## RbLi2Sb [R-3m]
PBEsol+D3(BJ) results
conduction-band effective mass: 0.20 mₑ

## MgB2GeO6 [R-3], +3% equibiaxial strain in (11-20)
DFT (PBEsol) results
static k value: 9.7

## Al2GaN3 [Imm2]
evGW@r2SCAN results
calculated Eg^dir: 5.175 eV
expt.: Al2GaN3 (alloy, P63mc): band gap = 4.87 eV (film, optical transmittance and reflectance)

## Hg3S2Se [C2/c]
r2SCANh results
calculated band gap Eg: 2.30 eV

## Nb2Hf2CN3 [Pmmm]
r2SCAN meta-GGA results
formation energy from the elements: -1.41 eV/atom

## Al2GaP2As [P3m1], under uniaxial strain of +1% in the [11-20] direction
DFT (PBEsol) results
E_strain: 0.749 meV per atom
longitudinal stress in uniaxial tension (+) or compression (−): 1.178 GPa

## TiCo4Cu3 [I4/mmm]
PET-OMat-S (machine-learned potential) results
elastic stiffness c44: 102.0 GPa
Poisson's ratio (Voigt–Reuss–Hill average): 0.319
longitudinal acoustic velocity (polycrystalline average): 5.480 km s⁻¹
S-wave velocity of the polycrystalline material: 2.823 km s⁻¹
Debye temperature from elastic wave velocities: 414.7 K

## moganite (SiO2), +3% equibiaxial strain in (100)
PBEsol+D3(BJ) results
E_strain: 4.890 meV per atom
mean in-plane stress σ∥ (positive = tensile): 2.122 GPa

## NbAg3S2Se2 [Cmm2]
r2SCAN meta-GGA results
remark: doubtful
conduction-band effective mass: 1.26 mₑ

## Hf5Zn [P-62m]
r2SCAN meta-GGA results
lowest Γ-point phonon frequency excluding acoustic modes (imaginary reported as negative): 69.51 1/cm

## GaAl3As2BiSb [Cm]
r2SCAN meta-GGA results
mean bond length at the Sb site for 4-fold coordination: 2.624 angstrom
mean bond length at the Bi site for 4-fold coordination: 2.680 angstrom

## MgPb3S2Se2 [R-3m]
DFT (PBEsol) results
lowest Γ-point phonon frequency excluding acoustic modes (imaginary reported as negative): 40.73 1/cm
directionally averaged lattice thermal conductivity κL at 300 K: 0.932 W/(m·K)
lattice thermal conductivity κ⊥ (normal to c) at 300 K: 0.884 W/(m·K)
κL along the c axis at 300 K: 1.028 W/(m·K)
average lattice thermal conductivity of the isotopically pure crystal at 300 K: 0.934 W/(m·K)

## InK2RbCl4 [P2/m]
PET-OMAD-S (machine-learned potential) results
V/N: 31.6 Å³/atom

## ZnRbI3 [Cmc21]
DFT-LDA results
remark: doubtful: it relaxed to a cell whose proportions differ from the given one's by over 8%
V/N: 38.8 Å³/atom

## NiCrP [P-62m]
HSE06 hybrid DFT results
mean density of states in a window of roughly ±0.4 eV centred on EF: 0.171 states/eV per atom
spin polarization near EF: 26.12 %
largest on-site spin moment: 3.347 μB

## AlTe [R-3m], input structure in space group C2/m
PBEsol+D3(BJ) results
remark: doubtful: it includes the strain energy of another functional's geometry
structural energy difference relative to the R3m form: 4.19 meV per atom

## SnNi3 [I4/mmm]
CHGNet 0.3.0 (machine-learned potential) results
V/N: 12.9 Å³/atom
expt.: SnNi3 (Fm-3m): volume = 13.37 Å³/atom (diffraction)

## BaCa2Te3 [P-3m1], cell parameters taken from Ca2PbTe3
HSE06 hybrid DFT results
calculated band gap Eg: 1.96 eV

## TlKRb2Cl4 [P2/m], cell parameters taken from Rb2KTlBr4
DFT (PBEsol) results
calculated band gap Eg: 3.99 eV

## Au2Hf [I4/mmm]
r2SCAN+rVV10 results
formation energy from the elements: -0.62 eV/atom

## PdKRbBr4 [Pmmm], P = 1.5 GPa
DFT (PBEsol) results
lowest Γ-point phonon frequency excluding acoustic modes (imaginary reported as negative): 63.11 1/cm

## Sn2Au [R-3m], sheared by +2.25% between the [11-20] and [0001] axes
PET-OMat-S (machine-learned potential) results
E_strain: 0.124 meV per atom
shear stress τ: 0.069 GPa

## InGaAl3P5 [Imm2], -1% biaxial strain in the (001) plane
DFT (PBEsol) results
remark: without LO-TO splitting
highest-frequency Γ mode without LO–TO splitting: 468 1/cm

## Ga2Zn2Mg2Sr [R-3m]
PET-OMat-S (machine-learned potential) results
remark: without LO-TO splitting
highest-frequency Γ mode without LO–TO splitting: 235 1/cm

## GeBi2Se4 [R-3m], P = 1.5 GPa
r2SCAN+rVV10 results
V/N: 26.1 Å³/atom

## AlSc3O [Pm-3m]
r2SCAN meta-GGA results
V/N: 16.8 Å³/atom

## LuYLi6As4 [C2/m]
DFT (PBEsol) results
remark: doubtful: the gap is so narrow that the bands may be crossed or inverted
calculated Eg^dir: 0.082 eV

## Hg5SSeTe3 [R3m]
DFT (PBEsol) results
lowest Γ-point phonon frequency excluding acoustic modes (imaginary reported as negative): 14.42 1/cm

## ordered Cs1.5Rb0.5NaAs [P3m1]
DFT (PBEsol) results
lowest Γ-point phonon frequency excluding acoustic modes (imaginary reported as negative): 35.49 1/cm

## Cu7Zn [Fm-3m]
r2SCAN meta-GGA results
V/N: 11.7 Å³/atom

## TiSc2S4 [Cmmm]
rVV10 results
mean density of states in a window of roughly ±0.2 eV centred on EF: 0.713 states/eV per atom

## AlSCl [P3m1], under uniaxial strain of +1% in the [1-100] direction
DFT-LDA results
V/N: 22.0 Å³/atom